Simulation summary

YSc₂Al₂N₅ (space group R3m, rhombohedral)
functional: r2SCAN
heat of formation: -1.72 eV/atom

SmPtSi₃ (space group I4mm, tetragonal), under biaxial strain of -1.5% in the (001) plane
functional: PBE
mean atomic volume: 17.7 A^3/atom

ordered Sn₀.₂₅Ge₀.₅Si₀.₂₅O₂ (space group Pmm2, orthorhombic)
functional: PBEsol
total-energy difference E − E(ordered Imm2): 1.584 meV per atom

CaCd₂P₂ (space group P3̄m1, trigonal), under biaxial strain of -2% in the (0001) plane
functional: PBE+D3
calculated E_gap: 0.94 eV
measured: unstrained CaCd2P2 (P-3m1): band gap = 1.58 eV (powder, photoluminescence)

Ba₂Sn (space group Pnma, orthorhombic), ε_[001] = +1.5%, uniaxial
functional: MACE-MPA-0 (machine-learned potential)
E(ε) − E(0): 0.716 meV per atom
uniaxial tensile stress (negative in compression): 0.351 GPa

MgLa₂BiO₆ (space group R3̄, rhombohedral), at p = 8 GPa
functional: r2SCAN
mean atomic volume: 13.3 A^3/atom

In2PCl (space group R3m)
functional: PET-OMAD-S+D3(BJ) (machine-learned potential)
softest optical mode frequency at q = 0 (negative if unstable): 37.36 cm^-1

8H-zinc monosulfide (space group P6₃mc, hexagonal), (101̄0) plane strained biaxially by -1.5%, remaining dimensions unchanged
functional: PBE
electron effective mass m*: 0.18 m_e
measured: unstrained ZnS (F-43m): electron mass = 0.2 m_e (infrared cyclotron resonance in pulsed fields)